Calculated properties

| Crystal | Space group | System | Theory | Remark | Result | lab value |
|---|---|---|---|---|---|---|
| Ruddlesden–Popper Sr3V2O7 | I4/mmm | - | BEEF-vdW | - | density of states within about 0.4 eV of the Fermi energy 0.411 states/eV per atom; near-EF spin polarization 47.81 %; maximum site-projected spin moment 0.722 μB | - |
| cubic Pt7Pb | #225 | -1% (110) biaxial strain | SevenNet-0 (machine-learned potential) | - | strain energy 1.553 meV per atom; average in-plane normal stress (+ tensile, − compressive) -1.496 GPa | - |
| hexagonal Co3Si | #194 | uniaxially strained by +1% along [0001] | HSE06 | - | computed band gap Eg 0.0 eV | unstrained Co3Si (phase not stated): band gap = 0 eV (metallic, no gap) |
| TiRu2MoN4 | P-3m1 | at 3 GPa | r²SCAN | - | relative volume variation -0.995 % | - |
| rhombohedral SrSnTi2O6 | #146 | lattice fixed to that of SrSnHf2O6 | HSE06 | - | conduction-band effective mass 3.53 m_0 | - |
| tetragonal Lu5Cu4Al | #123 | - | PBEsol | without LO-TO splitting | highest-frequency Γ mode without LO–TO splitting 243 1/cm | - |
| orthorhombic LaRhSi2 | #63 | uniaxially strained by +1% along [010] | r²SCAN-L | - | density of states within about 0.2 eV of the Fermi energy 0.539 states/eV per atom | - |
| monoclinic InGaBi2 | #12 | +1.6% (001) biaxial strain | r²SCAN | - | density of states within about 0.2 eV of the Fermi energy 0.350 states/eV per atom; strain energy 3.708 meV per atom; average in-plane normal stress (+ tensile, − compressive) 1.211 GPa | - |
| Sr2Ir2GeSi | P4mm | - | r²SCAN | - | computed band gap Eg 0.0 eV | - |
| rhombohedral ScCuO3 | #167 | lattice fixed to that of GdCuO3 | HSE06 | - | computed band gap Eg 0.0 eV | - |
| monoclinic W2VSe6 | #12 | - | TASK | - | density of states within about 0.2 eV of the Fermi energy 0.459 states/eV per atom; near-EF spin polarization 54.04 %; maximum site-projected spin moment 1.536 μB | - |
| rhombohedral Tl3AsSe3 | #160 | uniaxially strained by +1.5% along [1-100] | PBEsol | - | cell volume per atom 28 Å^3/atom | unstrained Tl3AsSe3 (R3m): volume = 28.50 Å³/atom (diffraction) |